* Sn2GeSi (space group Cm): mBEEF electronic DOS in a window of about ±0.2 eV centered on the Fermi energy 0.387 states/eV per atom
* LaCaSi4 (space group P-3m1, No. 164), on the lattice of SrCaSi4: DFT-PBEsol electronic DOS in a window of about ±0.2 eV centered on the Fermi energy 0.359 states/eV per atom, Drude plasma energy ħω_p averaged over directions 4.129 eV, basal-plane Drude plasma energy ħω_p 4.582 eV, ωp ∥ c 3.026 eV, product of resistivity and electron mean free path, averaged over directions 19.20 10⁻¹⁶ Ω m², in-plane ρλ product 15.82 10⁻¹⁶ Ω m²
* Pb6S2SeTe3 (space group C2/m): optB88-vdW calculated min. direct gap 0.640 eV
* Ti3Ta2Zn (space group Cmmm, No. 65): DFT (r2SCAN) volume 16.8 Å³/atom
* Ba (space group Cmcm): hybrid DFT (HSE06) calculated bandgap energy 0.00 eV [expt.: Ba (phase not stated): band gap 0 eV (metallic, no gap)]
* YScAu2Ge2 (space group P3m1, No. 156): DFT-PBEsol incompressibility 109 GPa
* Tl3VSe3S (space group R3m): vdW-DF2 (remark: doubtful) CBM effective mass 1.76 mₑ
* CsRbHOBr (space group Cm, No. 8): DFT-PBEsol (remark: doubtful: the cells may differ in a second way, such as a distortion that only some of them made, so their differences needn't come from the stated change) calculated bandgap energy 3.06 eV
* CuPt-type In0.5Al0.5P, -1% uniaxial strain along [0001]: DFT-PBEsol calculated bandgap energy 1.31 eV [expt.: In0.5Al0.5P (zincblende random alloy, F-43m): smallest direct gap 2.6 eV (film, low-temperature optical absorption)]
* CaAg2TiS4 (space group I-4, No. 82): DFT (LDA) (remark: doubtful: it includes the strain energy of another functional's geometry) ΔHf -1.01 eV per atom
* ordered MgTe0.25Se0.75 (space group Pm-3m, No. 221): DFT (r2SCAN) static εr 26.4
* TiOs2Sn (space group Fm-3m, No. 225): DFT (r2SCAN) (remark: without LO-TO splitting) highest-frequency Γ mode without LO–TO splitting 228 1/cm
* Pt2B3 (space group P63/mmc, No. 194): DFT (r2SCAN) average nearest-neighbor distance ⟨dNN⟩ 2.018 Å, lattice parameter a 3.028 Å, average of the 7 shortest interatomic distances from the Pt site 2.372 Å
* MgSe2 (space group C2/m): SCAN+rVV10 (remark: doubtful: the gap is so narrow that the bands may be crossed or inverted) calculated min. direct gap 0.106 eV
* NbNiSi (space group P4/nmm, No. 129): MACE-MPA-0 (machine-learned potential) softest optical mode frequency at q = 0 (negative if unstable) 126.3 1/cm
* InGa2SbAs2 (space group Cm, No. 8): DFT (LDA) ΔHf -0.21 eV per atom